First-principles data

According to r²SCAN, Nb4AsP3 (Pmm2, no. 25) has an energy of formation of -1.02 eV/atom.
At the r²SCAN level, HfTi3O8 (P-42m) shows a calculated band gap of 2.87 eV.
According to PBEsol, an atomically thin sheet of ZrSnSe4 (-1% biaxial strain in its plane) has a work function of 5.81 eV.
According to PBEsol, LiTaO3 (Cmcm) has an energy relative to the R3c structure of 189.0 meV/atom.
According to PBE+U, Mn3PO4F3 (R3) has a lattice constant a of 12.94 Å and a lattice constant c of 4.162 Å.
According to r²SCAN, SnSi3C2Ge2 (Pm, no. 6) has a volume of 15.6 Å³/atom.
According to LDA, AuInSn (Amm2, no. 38) (+1% uniaxial strain along [001]) has a density of states within about 0.4 eV of the Fermi level of 0.392 states/eV per atom.
According to PW91, α-cristobalite SiO2 (P41212, no. 92) (+2% biaxial strain in the (100) plane) has an energy relative to the unstrained cell of 1.955 meV/atom and a mean in-plane stress, positive in tension of 1.134 GPa.
At the PBEsol level, In2Ga3YN6 (P3m1, no. 156) (+1.5% biaxial strain in the (0001) plane) shows an energy relative to the unstrained cell of 4.714 meV/atom and a mean in-plane stress, positive in tension of 3.698 GPa.
At the PBEsol level, Heusler Ru2TiSn (Fm-3m, no. 225) shows a density of 10.16 g/cm³, a mean distance to the nearest neighbour of 2.694 Å, a lattice constant a of 6.222 Å and a mean distance from the Ti site to its 8 nearest neighbours of 2.694 Å.
According to PBEsol, Li2TiMoO6 (R3) has a calculated band gap of 2.63 eV.
At the optB88-vdW level, SnPb3Te4 (R3m, no. 160) shows a mean electron mass of 0.16 m_e.
At the PBE level, AgSe3 (Im-3m, no. 229) shows a bulk modulus of 70 GPa.
At the r²SCAN level, TiHfCN (P4/mmm) shows a density of states within about 0.2 eV of the Fermi level of 0.276 states/eV per atom and a mean Fermi velocity of 7.082 10⁵ m/s.
At the PET-OMAD-S (machine-learned potential) level, Mo2N (I41/amd, no. 141) (-1.5% biaxial strain in the (001) plane) shows a volume of 11.6 Å³/atom. In the lab, unstrained Mo2N (I41/amd) shows a volume of 11.76 Å³/atom (diffraction).
According to HSEsol, MgMnO2 (C2/m, no. 12) has a largest spin moment on one atom of 4.525 μB.